Computed values

MACE-MPA-0 (machine-learned potential) predicts that ordered SnHf0.5Zr0.5O3 (P4/mmm) (remark: without LO-TO splitting) has an ω_max(Γ) of 745 cm-1. HSE06@PBE gives N8 Si5 Zr1 (I-4) a calculated band gap of 4.74 eV. EAM (force field) gives Ni2CoPd intermetallic (P4/mmm) a Hill-averaged shear modulus GH of 55.66 GPa, a Young's modulus (Voigt–Reuss–Hill average) of 149.3 GPa, an elastic tensor component C11 of 254.8 GPa, an elastic tensor component C12 of 85.76 GPa, an elastic tensor component C13 of 136.8 GPa and an elastic tensor component C33 of 181.7 GPa. Stillinger-Weber (force field) gives wurtzite ZnSe (P63mc) (+0.8% uniaxial strain along [0001]) an E_strained − E_unstrained of 0.360 meV atom⁻¹ and a uniaxial stress σ (positive in tension) of 0.639 GPa. WC gives titanium niobium oxide (TiNbO4) (I-4m2) a DOS near EF (about ±0.2 eV) of 0.636 states/eV per atom, a spin polarisation near the Fermi level of 44.55 % and a maximum local spin moment of 0.338 μB. PBE gives a 2D slab of carbon (remark: doubtful) a work function φ of 4.24 eV. GLLB-SC predicts that Hf1 O8 Si1 Ti2 (Pm) has an effective mass of electrons of 1.53 m_e. SevenNet-0 (machine-learned potential) gives strontium aluminum hafnium oxide (SrAl2HfO6) (R32) (under 4.5 GPa) a V/N of 10.2 Å^3/atom. MACE-MPA-0 (machine-learned potential) gives ordered Ga0.5Al0.5Sb0.375As0.625 (Pm) a V/N of 25.7 Å^3/atom. rev-vdW-DF2 predicts that Re2STe3 (P3m1) has a DOS near EF (about ±0.2 eV) of 1.016 states/eV per atom. PBE gives vacancy-ordered double perovskite cesium hexaiodoplatinate(IV) an effective mass of electrons of 0.45 m_e. PET-MAD-S 1.6 (machine-learned potential) gives hafnium tantalum niobium nitride (HfTaNb2N4) (P3m1) a bulk modulus of 249 GPa. SevenNet-l3i5 (machine-learned potential) gives cubic spinel zinc gallium oxide a V/N of 10.8 Å^3/atom. PBEsol predicts that tantalum tungsten oxide (TaWO4) (P-42_1m) has a formation energy of -2.33 eV atom⁻¹. PBE predicts that Hg1 P1 Se2 (R-3m) (under 0.5 GPa) has a V/N of 22.2 Å^3/atom. LDA predicts that Ge1 Hf1 N8 Si4 (R3m) (-3% biaxial strain in (10-10), no Poisson relaxation) has an average nearest-neighbor distance of 1.814 Å, a minimum first-shell coordination distance d_min of Hf of 2.021 Å and a longest Hf bond length in the first coordination shell of 2.062 Å. PBE+D3(BJ) predicts that silver indium chloride (AgInCl4) (C2/m) has a Hill-averaged shear modulus GH of 8.33 GPa, a Young's modulus (Voigt–Reuss–Hill average) of 21.77 GPa and a Poisson's ratio (Hill) of 0.306. PET-OMat-S (machine-learned potential) predicts that CeFeCoGe2 (I-4m2) (+2% biaxial strain in the (001) plane) has a V/N of 16.9 Å^3/atom. SevenNet-0 (machine-learned potential) predicts that RuAu4 intermetallic (R-3m) (biaxially strained by -0.75% in the (0001) plane) has a V/N of 17.0 Å^3/atom. LDA gives cadmium chromium selenide (CdCrSe2) (R3m) a DOS near EF (about ±0.2 eV) of 0.509 states/eV per atom, an avg. Fermi velocity vF of 3.084 10⁵ m/s, a spin polarisation near the Fermi level of 100 % and a maximum local spin moment of 3.688 μB. In experiments on CuAl0.5Ga0.5O2 (alloy, R-3m), the band gap is 2.84 eV (optical absorption). GW (G0W0@PBE) predicts that Cu2GaAlO4 (C2/m) has a calculated band gap of 2.58 eV. HSE06@PBE gives antifluorite dilithium telluride a calculated band gap of 3.15 eV. PBE predicts that Al3AsSb2 (Imm2) (-2% biaxial strain in the (001) plane) has a longest Sb bond length in the first coordination shell of 2.674 Å and a strain perpendicular to the (001) plane of 1.869 %. PW91 predicts that calcium zirconium palladium phosphide (CaZrPd4P4) (C2/m) (biaxially strained by +1% in the (100) plane) has a DOS near EF (about ±0.2 eV) of 0.344 states/eV per atom.